Calculated properties

formula & space group & system & theory & remark & result & lab value \\
\hline
cubic MgNbOsGa(110) & F$\bar{4}$3m, no. 216 & slab thickness = 19.9 Å & r2SCAN & - & mean nearest-neighbor separation 2.663 Å; film thickness measured between the outermost atomic centers 19.34 Å; minimum interatomic distance 2.538 Å & - \\
monoclinic Sn$_{3}$O$_{4}$ & P2$_{1}$/c, no. 14 & tungsten substituting for tin (6-fold site), 1 out of 12 & HSE06 & doubtful: the moment doesn't fit the electron count, so bands are partly filled on this k-mesh & calculated largest spacing between adjacent energy levels near the Fermi level 1.016 eV; calculated gap between the highest occupied and lowest unoccupied levels 0.000 eV; net μ$_{spin}$ per cell 1.5 μ_B; maximum atom-resolved spin moment 0.697 μ_B & Sn3O4 (P21/c): band gap = 2.61 eV (nanostructure, diffuse reflectance) \\
hexagonal Sc$_{10}$Ge$_{3}$Te$_{3}$ & P$\bar{6}$2m, no. 189 & - & r2SCAN & - & lattice parameter a 8.217 Å; c 5.829 Å & - \\
Mg2CdSc6In3 & C2/m & - & r²SCAN+D3(BJ)-ATM & doubtful: the cell and its end members may not have kept one structure & excess enthalpy over a mechanical mixture of P4/mmm MgSc$_{2}$In and P4/mmm CdSc$_{2}$In 5.509 meV per atom & - \\
hexagonal Sc$_{4}$AlN$_{3}$ & P6$_{3}$/mmc, no. 194 & silicon substituting for aluminum, x_Si = 25% & HSE06 & - & density of states N(E) averaged over approximately E$_{F}$ ± 0.4 eV 0.167 states/eV per atom & - \\
tetragonal YB$_{4}$ & P4/mbm, no. 127 & sulfur substituting for boron (site 2 of 3), x_S = 3.12% & r2SCAN & - & density of states N(E) averaged over approximately E$_{F}$ ± 0.4 eV 0.130 states/eV per atom & - \\
Hf2Zr2NbS10 & P-3m1 & neutral S-on-Zr antisite, 45-atom cell & r²SCAN+D3(BJ) & - & average outward displacement of the defect's nearest neighbors -0.073 Å; maximum host-atom displacement Δr$_{max}$ 0.254 Å & - \\
monoclinic BaSr$_{5}$Au$_{4}$Zn$_{4}$As$_{8}$ & C2/m, no. 12 & - & PBEsol & - & calculated density 7.076 g/cm3; mean nearest-neighbor separation 2.720 Å; lattice parameter a 32.23 Å; lattice parameter b 4.389 Å; c 7.594 Å; conventional unit-cell parameter β 103.6 deg & - \\
cubic TlPdF$_{3}$ & Pm$\bar{3}$m, no. 221 & neutral fluorine interstitial, 40-atom supercell, elemental reference states & SevenNet-0 (machine-learned potential) & - & formation energy -0.86 eV & - \\
hexagonal MgRh$_{6}$Si$_{4}$ & P$\bar{6}$m2, no. 187 & neutral silicon-on-rhodium antisite defect (5-fold site), 33-atom supercell & r2SCAN & - & average outward displacement of the defect's nearest neighbors 0.161 Å; maximum host-atom displacement Δr$_{max}$ 0.251 Å & - \\
orthorhombic V$_{3}$Ni$_{5}$ & Pbam, no. 55 & neutral nickel vacancy defect (site 1 of 3), 32-atom simulation cell, Ni-rich chemical potentials & PBEsol & - & formation energy 2.28 eV & - \\
monoclinic Sr$_{6}$S$_{5}$Se(010) & C2/m, no. 12 & slab thickness = 12.7 Å & r²SCAN+rVV10 & - & valence band maximum below the vacuum level 4.24 eV & - \\
monoclinic SnGeO$_{3}$ & P2$_{1}$/c, no. 14 & - & r²SCAN+rVV10 & - & CBM effective mass 0.57 mₑ & - \\
Li2TeCl6 & P-31m & sheet, 2 layers & PBEsol+D3(BJ) & - & calculated smallest direct gap 2.938 eV & - \\
cubic CaLaCuGa(110) & F$\bar{4}$3m, no. 216 & slab thickness = 10.2 Å & HSE06 & - & calculated band-gap energy 0.00 eV & - \\
tetragonal Co$_{3}$Zn & P4/mmm, no. 123 & - & PBEsol & - & stiffness matrix element C12 103.0 GPa; stiffness matrix element C13 168.7 GPa; stiffness matrix element C33 239.3 GPa; stiffness matrix element C44 135.7 GPa; maximum atom-resolved spin moment 1.653 μ_B; isotropic Poisson ratio (VRH) 0.308 & - \\